Calculated properties

Calculations on tetragonal potassium sodium indium silicide (KNaIn₂Si₂) [P4mm] with vdW-DF2 yield a cell volume per atom of 30 Å^3/atom.

With PBEsol+D3(BJ), we obtain for tetragonal beryllium copper chloride (BeCu₂Cl₄) [I4̄2m] (pressurized to 16 GPa) a cell volume per atom of 15 Å^3/atom.

Calculations on rhombohedral Ga₃B₂NP₄ [R3m] with HISS yield a cell volume per atom of 15 Å^3/atom.

Calculations on tetragonal Y₃Ir₂Au intermetallic [P4/mmm] with MS-PBEl yield a cell volume per atom of 21 Å^3/atom.

Calculations on B3As2Sb [Imm2] (-1.2% biaxial strain in the (010) plane) with PBEsol yield a cell volume per atom of 15 Å^3/atom.

With rVV10, we obtain for orthorhombic TeOF₂ [Pca2₁] a cell volume per atom of 16 Å^3/atom. In the lab, TeOF2 (P21) shows a volume of 15.07 Å³/atom (diffraction).

Calculations on orthorhombic TiNbMo intermetallic [Imma] with PBEsol yield a cell volume per atom of 17 Å^3/atom.

Calculations on cubic ZrIrZnIn intermetallic [F4̄3m] with HSE06 yield a cell volume per atom of 17 Å^3/atom.